Calculated properties

| compound | symmetry | expt. | method | remark | result |
|---|---|---|---|---|---|
| Sc2O3(110) (Ia-3)/ScAlN2(110) (Pmc21) [wurtzite (10-10)] junction | - | - | r2SCAN+rVV10 with HSE06 band edges | - | valence offset (film less substrate) -1.54 eV; conduction offset (film less substrate) -0.0661 eV |
| Zr3Pd4Bi4 | I-42m | - | r2SCAN meta-GGA | - | bulk modulus 100 GPa |
| Ba3Nb2O8(01-15) (R-3m) deposited on MoSe2(0001) (P63/mmc), fit 2 | - | - | r2SCAN+rVV10 | - | work of separation 0.379 J/m²; shortest distance across 2.94 Å; interface dipole -0.152 eV |
| tetragonal Fe4Si | I4/m, #87 | - | r2SCAN meta-GGA | - | density 7.19 g/cm³; energy above competing phases 61 meV/atom; cohesive energy 4.79 eV/atom; states at Fermi level 0.47 per eV per atom |
| ScB2(0001) (P6/mmm) deposited on SrN2O6(111) (Pa-3) | - | - | r2SCAN+rVV10 | this method failed a lab check: work of separation | work of separation 6.98 J/m² |
| B20 NiSi | - | NiSi (Pnma): volume 12.15 Å³/atom (diffraction) | r2SCAN meta-GGA | - | volume 11.1 Å³ per atom |
| GaAs/AlSb0.0625As0.9375 heterostructure on AlAs0.875P0.125(001) | - | - | HSE06 with spin–orbit coupling | - | electron barrier from the first layer into the second 0.0254 eV; hole barrier from the first layer into the second 0.420 eV; calculated first layer's gap 1.31 eV; calculated second layer's gap 1.76 eV |
| P63/mmc Tb(0001) on R3m InSe(0001), fit 2 | - | - | r2SCAN+rVV10 | this method failed a lab check: work of separation | work of separation 2.10 J/m² |